DFT results

1. AlNi2 in I4/mmm, #139: HSE06 volume 11.3 Å³/atom
2. AlBN2 in Cm, #8, at p = 4.5 GPa: optB88-vdW volume 8.9 Å³/atom
3. In2AuTi in P4/mmm, #123: PBEsol volume 18.7 Å³/atom
4. Fe2Na2OTe2 in I4/mmm, #139: r²SCAN volume 20.1 Å³/atom
5. Mn2B (dimanganese boride) in I4/mcm, #140, (100) biaxial strain, ε = +2%: PBEsol volume 8.7 Å³/atom; vs experiment: unstrained Mn2B (I4/mcm): volume 9.29 Å³/atom (diffraction)
6. SrSO4 (strontium sulphate) in I4_1/amd, #141: LDA volume 13.4 Å³/atom; vs experiment: SrSO4 (Pnma): volume 12.79 Å³/atom (diffraction)
7. Ni5Ge in P2/m, #10: r²SCAN volume 10.9 Å³/atom
8. ordered PbSe0.5Te0.5 in R-3m, #166, (0001) biaxial strain, ε = -3%: r²SCAN volume 31.1 Å³/atom